Calculated properties

## BaCa2I4Br2 in C2
r2SCAN+D4 results
mean electronic relative permittivity: 3.232
long-wavelength refractive index (mean over directions): 1.798

## CuSiSbS in R3m
PBEsol results
remark: doubtful: two programs disagree under PBEsol
mean lattice thermal conductivity at 300 K: 14.63 W/(m K)
lattice thermal conductivity across the c axis at 300 K: 15.55 W/(m K)
mean lattice thermal conductivity at 300 K with a single isotope of each element: 14.86 W/(m K)

## ordered HgS0.8Se0.2 in I4/mmm
BEEF-vdW results
density of states within about 0.2 eV of the Fermi level: 0.505 states/eV per atom

## PdAg2I6 in P-31m
PBEsol results
shear modulus (Hill average): 6.50 GPa
Young's modulus (Hill average): 18.62 GPa
elastic constant C11: 55.31 GPa
elastic constant C12: 37.49 GPa
elastic constant C13: 42.15 GPa
elastic constant C33: 57.72 GPa

## stannite Cu2ZnSnS4, uniaxial [100] strain of +3%, laterally clamped
r2SCAN0 results
computed smallest direct gap: 1.891 eV

## ordered MgTe0.25S0.75 in P-43m
PBEsol results
remark: doubtful
hole mass (harmonic mean over directions): 0.714 m_e

## Rb in I4/mmm
r2SCAN results
volume: 94.5 Å³ per atom
experiment: Rb (Im-3m): volume 88.56 Å³/atom (90 K, diffraction)

## HgBe3S3Se in R3m, +1% uniaxial deformation along [11-20]
PBEsol results
lowest optical phonon at the zone centre (negative if imaginary): 36.12 cm⁻¹

## Hf4PtZn in Cmmm
PBEsol results
volume: 19.0 Å³ per atom

## TiTeHI in R3m, lattice parameters set to TiSeHI values
LDA results
remark: without LO-TO splitting
highest zone-center phonon: 961 cm⁻¹

## C2H2O4 in P21/c, at 1 GPa
MACE-MPA-0+D3(BJ) (machine-learned potential) results
remark: doubtful: it relaxed to a cell whose proportions differ from the given one's by over 8%
volume: 10.2 Å³ per atom
experiment: C2H2O4 (P21/c) at ambient pressure: volume 9.65 Å³/atom (192 K, diffraction)

## Nb2FePtSn2 in I-42d, ε_biax = -3% in the (100) plane
PET-OMat-S (machine-learned potential) results
volume: 18.6 Å³ per atom